Calculations on La2YAlO6 (space group I4/m) with DFT-r2SCAN yield a volume of 12.9 Å³ per atom. Calculations on La3Si2 (space group P4/mbm) with DFT-HSE06 yield a volume of 28.2 Å³ per atom. With PET-OMAD-S (machine-learned potential), we obtain for Ga5AlP5As (space group P3m1) a volume of 20.6 Å³ per atom. With DFT-PBEsol, we obtain for Fe2Pt (space group C2/m) (at p = 9 GPa) a volume of 12.3 Å³ per atom. Calculations on γ-molybdenum monocarbide (space group P-6m2) (-1% [1-100] uniaxial strain) with DFT-r2SCAN yield a volume of 10.3 Å³ per atom. With DFT-PBEsol, we obtain for double perovskite LiLa2RuO6 ((001) plane strained biaxially by -2.4%) a volume of 11.7 Å³ per atom. As measured, unstrained LiLa2RuO6 (P21/c) has a volume of 12.20 Å³/atom (diffraction). Calculations on Mg3BN3 (magnesium boron nitride) (space group P4/mmm) with DFT-HSE06 yield a volume of 10.6 Å³ per atom. When Mg3BN3 (P63/mmc) is measured, the volume is 12.46 Å³/atom (diffraction). Calculations on Cr6WSi (space group Pm-3) with DFT-HSE06 yield a volume of 11.9 Å³ per atom. Calculations on SrAg2 (space group P6/mmm) with DFT-PBEsol yield a volume of 25.6 Å³ per atom. Experimentally, SrAg2 (Imma) has a volume of 25.57 Å³/atom (diffraction). Calculations on SbIn3S4Te2 (space group Cm) (+0.8% [001] uniaxial strain) with DFT-HSE06 yield a volume of 33.3 Å³ per atom. With GFN1-xTB (tight binding), we obtain for InAl3PAs3 (space group Pmm2) (-2.4% uniaxial strain along [001]) a volume of 22.7 Å³ per atom. Calculations on Co2Pt2PdNi (space group P4mm) with EAM (force field) yield a volume of 12.9 Å³ per atom. With DFT-r2SCAN, we obtain for Ba2HfO4 (space group I4/mmm) (at p = 15 GPa) a volume of 15.1 Å³ per atom. With DFT-HSE06, we obtain for Cu2CdSiSe2Te2 (space group C2) (-2% [001] uniaxial strain) a volume of 25.2 Å³ per atom. Calculations on L10 AuCu (space group P4/mmm) ((100) plane strained biaxially by -1.5%) with DFT-HSE06 yield a volume of 14.6 Å³ per atom. Experiment gives unstrained AuCu (P4/mmm) a volume of 14.39 Å³/atom (diffraction). With DFT-PBEsol, we obtain for AgAl (space group Cmcm) a volume of 16.6 Å³ per atom. Experiment gives AgAl (R-3m) a volume of 17.18 Å³/atom (diffraction). With MACE-MPA-0 (machine-learned potential), we obtain for MgCd2Te3 (space group Cc) (-0.5% [010] uniaxial strain) a volume of 36.0 Å³ per atom. Calculations on Rb4TeSSe4 (space group Cm) ((100) plane strained biaxially by +0.8%) with DFT-r2SCAN yield a volume of 35.4 Å³ per atom. With DFT-PBEsol, we obtain for NbCo3Si5 (space group I-4m2) a volume of 13.3 Å³ per atom. Calculations on Ba2Ir2Al7Cd (space group P2/m) with DFT-HSE06 yield a volume of 22.1 Å³ per atom. With EAM (force field), we obtain for Co4Pd3Ni3 (space group P3m1) a volume of 12.4 Å³ per atom. Calculations on Sr2MgCl6 (space group C2/m) with PET-OMat-S (machine-learned potential) yield a volume of 26.8 Å³ per atom. Calculations on HfZr2TiN4 (space group Pmm2) with DFT-PBEsol yield a volume of 11.1 Å³ per atom. Calculations on Pt3Ag2Cu2 (space group C2/m) with DFT-HSE06 yield a volume of 15.0 Å³ per atom. Calculations on CH3F2NOS (space group P-1) ((100) plane strained biaxially by -2%) with rVV10 yield a volume of 10.9 Å³ per atom. With DFT-PBEsol, we obtain for Hf4ZrTiN4O6 (space group Cm) (at 4 GPa) a volume of 13.1 Å³ per atom. With DFT-PBEsol, we obtain for TlLiIrCl6 (space group P312) a volume of 24.2 Å³ per atom. Calculations on Ti3Si5Ge (space group C2) (-1.5% [100] uniaxial strain) with DFT-r2SCAN yield a volume of 14.1 Å³ per atom. With DFT-PBEsol, we obtain for GeBi2Se4 (space group R-3m) ((0001) plane strained biaxially by +0.8%) a volume of 24.8 Å³ per atom. With PET-OMat-S (machine-learned potential), we obtain for KTlI2 (space group R-3m) (at p = 2 GPa) a volume of 40.6 Å³ per atom. Calculations on In2Al4As5Bi (space group P3m1) (-1.5% biaxial strain in the (0001) plane) with AM05 yield a volume of 25.6 Å³ per atom. With r2SCAN+D3(BJ), we obtain for C18H14O2Se2 (space group P-1) ((010) plane strained biaxially by -1.5%) a volume of 10.4 Å³ per atom.